Computed values

YFePdSi2 [I-4m2] by r²SCAN => fractional change in magnetic moment per fractional change in volume 1.50, bulk modulus −V(∂P/∂V) 126 GPa
RbRuS2 [C2/c, No. 15] by r2SCAN+rVV10 => nearest-neighbour bond length d(Ru–S) 2.25 Å, nearest-neighbour bond length d(Rb–S) 3.37 Å
MgB2O4 [Pbcn] by r²SCAN => nearest-neighbour bond length d(B–O) 1.33 Å, nearest-neighbour bond length d(Mg–O) 1.99 Å
TlMnF4 [C2/c, No. 15] by r2SCAN+U => net spin moment 0.67 μB/atom
X1 phase Y2SiO5 by r²SCAN => G 63.0 GPa, E-modulus 166 GPa, Poisson's ratio σ 0.32, theoretical density 4.75 g/cm^3, bulk modulus −V(∂P/∂V) 150 GPa, universal elastic anisotropy index 0.35; vs experimental value: Y2SiO5 (C2/c): Poisson's ratio = 0.31 (polycrystal, impulse excitation), density = 4.54 g/cm³, bulk modulus = 108 GPa (polycrystal, impulse excitation); Y2SiO5 (X2, C2/c): shear modulus = 47 GPa (ceramic); Y2SiO5 (phase not stated): Young's modulus = 123 GPa
Sc3PdZn8 [R3m, No. 160] by r²SCAN => DOS(E_F) 0.50 per eV per atom
LaSc2Si4 [Immm, No. 71] by r²SCAN => mean atomic volume 19.6 A^3/atom
Ba2MgAg4Ge3 [P-4m2] by r²SCAN => nearest-neighbour bond length d(Ag–Ge) 2.66 Å, nearest-neighbour bond length d(Mg–Ag) 2.74 Å, nearest-neighbour bond length d(Ba–Ge) 3.49 Å
In2Te3 [C2/m, No. 12] by r2SCAN+rVV10 => Fermi-level DOS projected onto In 5s orbitals (per eV per In atom) 0.019, Fermi-level DOS projected onto In 5p orbitals (per eV per In atom) 0.009, Fermi-level DOS projected onto Te 5s orbitals (per eV per Te atom) 0.002, Fermi-level DOS projected onto Te 5p orbitals (per eV per Te atom) 0.21
NiAl2 [I4/mcm, No. 140] by r²SCAN => calculated energy band gap 0.00 eV
KBa2TcO6 [P21/c, No. 14] by r²SCAN => average electron effective mass 1.50 m₀
Rb2Tl2CdBr6 [C2/m] by r2SCAN+rVV10 => mean atomic volume 36.7 A^3/atom
K2SnI2Br2 [C2/m, No. 12] by r2SCAN+rVV10 shifted to the HSE06 gap => optical absorption edge at 1 μm⁻¹ (direct transitions only) 2.94 eV, calculated absorption threshold measured from the band-gap energy 0.16 eV, optical absorption edge at 10 μm⁻¹ (direct transitions only) 3.59 eV, direct contribution to the absorption coefficient at 589 nm 0.00 per μm, photovoltaic efficiency limit of a 0.5 μm film from direct optical transitions 4.9 %
Sc2Au17 [R-3m, No. 166] by r²SCAN => average partial charge on scandium by Bader partitioning 1.63 e, average partial charge on gold by Bader partitioning -0.19 e
Ti2W3 [R-3m, No. 166] by r²SCAN => minimum W–W interatomic distance 2.66 Å, nearest-neighbour bond length d(Ti–W) 2.72 Å
Ba2FeF6 [Cmce, No. 64] by r2SCAN+U => Pugh's ductility index (B/G) 2.82, longitudinal speed of sound 4.39 km s⁻¹, transverse speed of sound 2.15 km s⁻¹, average sound velocity 2.42 km s⁻¹, Debye temperature θ_D 274 K, κ_min 0.70 W/m-K
Tm3U2O10 [C2/m, No. 12] by r2SCAN+U => average electron effective mass 2.60 m₀
K2MgU2Se6 [C2/m, No. 12] by r2SCAN+rVV10 => number of 3p electrons per potassium atom in filled states 6.0, E_F-referenced center of mass of the occupied K 3p partial DOS -14.40 eV, number of 6d electrons per uranium atom in filled states 2.4, number of 5f electrons per uranium atom in filled states 2.9, E_F-referenced center of mass of the occupied U 5f partial DOS -1.06 eV, number of 4p electrons per selenium atom in filled states 4.7
ordered Nb7W0.5Mo0.5 [Cmmm, No. 65] by r²SCAN => DOS at E_F with SOC 1.21 per eV per atom
Ca3Pd2Pt [Cmmm, No. 65] by r²SCAN => formation energy from the elements -0.76 eV atom⁻¹
Gd3Mg3CuGa2 [P-62m], 155Gd Mössbauer spectrum by r²SCAN => Gd isomer shift relative to the SmPd3 source 0.36 mm/s, Gd quadrupole interaction eQV_zz 4.50 mm/s, zz component of the Gd electric-field-gradient tensor in its principal axis system 10.2 ×10²¹ V/m²
C22H20N6NiS4 [P-1, No. 2] by r2SCAN+rVV10 shifted to the HSE06 gap => calculated absorption threshold measured from the band-gap energy 0.14 eV, optical absorption edge at 10 μm⁻¹ (direct transitions only) 2.60 eV, direct contribution to the absorption coefficient at 589 nm 0.00 per μm, photovoltaic efficiency limit of a 0.5 μm film from direct optical transitions 15.2 %
V2O3(SO4)2 [P21/c, No. 14] by r²SCAN => average partial charge on vanadium by Bader partitioning 2.33 e, average partial charge on sulfur by Bader partitioning 4.11 e, average partial charge on oxygen by Bader partitioning -1.17 e
Pd8Al2Se [P4/mmm, No. 123] by r²SCAN => mean atomic volume 15.2 A^3/atom